Simulation summary

Formula, Symmetry, System, Functional, Remark, Result, measured
Mg3La3AuIn2, P31m, "substitutional Al impurity at the In site, 1 out of 12", DFT (r2SCAN), -, unit-cell parameter a 7.762 angstrom; c-axis lattice parameter 4.753 angstrom; mean dopant-site bond length (CN = 9) 3.215 angstrom; volume change per atom -0.386 %, -
Be3Zn4Te7, R3m, "Bi substituting for Te (site 5 of 7), 14.3% Bi", DFT (r2SCAN), -, unit-cell parameter a 4.185 angstrom; c-axis lattice parameter 72.99 angstrom; mean dopant-site bond length (CN = 4) 2.609 angstrom; volume change per atom 1.211 %, -
Sr2MgGa3Sn4, C222, -, DFT (r2SCAN), "doubtful: the k-mesh, or the interpolation on it, may be too coarse", unit-cell parameter a 6.928 angstrom; unit-cell edge length b 7.126 angstrom; c-axis lattice parameter 10.87 angstrom, -
Mg2ZrTiN4, P2/m, -, DFT (r2SCAN), -, unit-cell parameter a 5.368 angstrom; unit-cell edge length b 3.120 angstrom; c-axis lattice parameter 5.392 angstrom, -
ordered GaTe0.375S0.625, P1, "substitutional Se impurity at the S site (site 4 of 5), 1 out of 10", rVV10, -, unit-cell parameter a 3.871 angstrom; unit-cell edge length b 6.698 angstrom; c-axis lattice parameter 16.68 angstrom; mean dopant-site bond length (CN = 3) 2.548 angstrom; volume change per atom 0.939 %, -
Sr3Ga2P4, C2/c, -, hybrid DFT (HSE06), -, unit-cell parameter a 13.20 angstrom; unit-cell edge length b 10.21 angstrom; c-axis lattice parameter 6.653 angstrom; ρ_calc 3.896 g/cm3; mean NN distance 2.601 angstrom; lattice angle β of the conventional cell 90.37 deg, "density 3.931 g/cm³ (monoclinic, single crystal, 200 K, X-ray density)"
Ag8Ga, I4/mmm, -, DFT (r2SCAN), -, unit-cell parameter a 8.639 angstrom; c-axis lattice parameter 4.127 angstrom; ρ_calc 10.06 g/cm3; mean NN distance 2.858 angstrom; shortest nearest-neighbor distance 2.849 angstrom, -
Sr2CoO2Br2, I4/mmm, "substitutional P impurity at the O site, 1 out of 10", r2SCAN+D3(BJ), -, unit-cell parameter a 4.117 angstrom; c-axis lattice parameter 16.35 angstrom; mean dopant-site bond length (CN = 2) 2.112 angstrom; volume change per atom 2.523 %, -
Hf4CuSi, P4/mcc, "Y substituting for Hf, 1 in 16", DFT (r2SCAN), -, unit-cell parameter a 6.595 angstrom; c-axis lattice parameter 5.205 angstrom; mean dopant-site bond length (CN = 15) 3.230 angstrom; volume change per atom 1.819 %, -
Zr4Bi3, I-43d, -, DFT (r2SCAN), -, unit-cell parameter a 8.825 angstrom, -
Sr2CuF6, Cmce, -, DFT-PBEsol, -, unit-cell parameter a 16.29 angstrom; unit-cell edge length b 5.710 angstrom; c-axis lattice parameter 5.705 angstrom, "a = 16.446, b = 5.708, c = 5.708 Å (diffraction, on the paper's own axes)"
Hf4Zr3C3N4, Cm, "substitutional B impurity at the C site (site 2 of 3), 1 out of 9", DFT (r2SCAN), -, unit-cell parameter a 5.650 angstrom; unit-cell edge length b 3.263 angstrom; c-axis lattice parameter 18.74 angstrom; mean dopant-site bond length (CN = 6) 2.317 angstrom; volume change per atom 0.580 %, -
Ba2UZnO6, Fm-3m, "substitutional Sr impurity at the Ba site, 1 out of 8", hybrid DFT (HSE06), -, unit-cell parameter a 8.372 angstrom; mean dopant-site bond length (CN = 12) 2.928 angstrom; volume change per atom -0.672 %, -
RbZn4As3, P4/mmm, -, DFT (r2SCAN), -, unit-cell parameter a 4.152 angstrom; c-axis lattice parameter 10.43 angstrom, "a = 4.171, c = 10.355 Å (200 K, diffraction)"
Ir3Rh, C2/m, -, DFT (r2SCAN), -, unit-cell parameter a 5.418 angstrom; unit-cell edge length b 5.418 angstrom; c-axis lattice parameter 8.134 angstrom, -
CoSb2-type RhP2, -, "substitutional Ni impurity at the Rh site, 1 out of 12", DFT (r2SCAN), -, unit-cell parameter a 5.759 angstrom; unit-cell edge length b 5.784 angstrom; c-axis lattice parameter 5.838 angstrom; mean dopant-site bond length (CN = 6) 2.316 angstrom; volume change per atom -0.517 %, -
rhombohedral Sb2Te3, R-3m, "substitutional Re impurity at the Sb site, 1 out of 14", r2SCAN+rVV10, -, unit-cell parameter a 4.266 angstrom; c-axis lattice parameter 30.65 angstrom; mean dopant-site bond length (CN = 6) 2.739 angstrom; volume change per atom -1.807 %, -
Ba4Ta2O9, P63/m, "Ca substituting for Ta, 1 in 4", DFT (r2SCAN), -, unit-cell parameter a 6.071 angstrom; c-axis lattice parameter 17.23 angstrom; mean dopant-site bond length (CN = 3) 2.284 angstrom; volume change per atom 3.380 %, -
LaYBi2, R-3m, "substitutional P impurity at the Bi site, 1 out of 14", DFT (r2SCAN), -, unit-cell parameter a 4.566 angstrom; c-axis lattice parameter 22.28 angstrom; mean dopant-site bond length (CN = 6) 3.057 angstrom; volume change per atom -2.024 %, -
ScFeAl2, P4/mmm, -, DFT-PBEsol, -, unit-cell parameter a 2.931 angstrom; c-axis lattice parameter 6.953 angstrom, -
CaGa4O7, C2/c, "substitutional C impurity at the O site (site 2 of 4), x_C = 3.57%", hybrid DFT (HSE06), -, unit-cell parameter a 13.10 angstrom; unit-cell edge length b 9.244 angstrom; c-axis lattice parameter 5.629 angstrom; mean dopant-site bond length (CN = 2) 1.918 angstrom; volume change per atom 1.104 %, -
BaZn2O3, Immm, "substitutional In impurity at the Zn site, x_In = 5.56%", DFT (r2SCAN), -, unit-cell parameter a 3.540 angstrom; unit-cell edge length b 4.328 angstrom; c-axis lattice parameter 10.58 angstrom; mean dopant-site bond length (CN = 5) 2.137 angstrom; volume change per atom 1.786 %, -
W2MoVTe8, Pmm2, "Nb substituting for W (site 1 of 2), 1 in 4", r2SCAN+rVV10, -, unit-cell parameter a 3.574 angstrom; unit-cell edge length b 14.12 angstrom; c-axis lattice parameter 6.189 angstrom; mean dopant-site bond length (CN = 6) 2.770 angstrom; volume change per atom 1.086 %, -
Ti2Al, I4/mmm, "substitutional Cd impurity at the Al site, 1 out of 9", DFT (r2SCAN), -, unit-cell parameter a 3.178 angstrom; c-axis lattice parameter 9.960 angstrom; mean dopant-site bond length (CN = 8) 2.828 angstrom; volume change per atom 1.150 %, -